{"compound": "α-Si3N4", "experiment": "highest zone-centre phonon 1034 cm⁻¹ (powder, Raman spectroscopy at room temperature)", "method": "SevenNet-l3i5 (machine-learned potential)", "remark": "without LO-TO splitting", "ω_max(Γ) [cm⁻¹]": 1002}
{"compound": "In2GaAlO6", "space_group": "Cm", "system": "-3.6% biaxial strain in the (100) plane, other dimensions held", "method": "DFT (r2SCAN)", "remark": "doubtful: two programs disagree under PBEsol", "E(ε) − E(0) [meV/atom]": 36.31}